Simulation summary

1. wurtzite cadmium sulfide: LAK bulk modulus 58 GPa [experimental value: bulk modulus = 62 GPa]
2. chalcopyrite copper gallium telluride: DFT-LDA bulk modulus 62 GPa [experimental value: bulk modulus = 44 GPa (chalcopyrite)]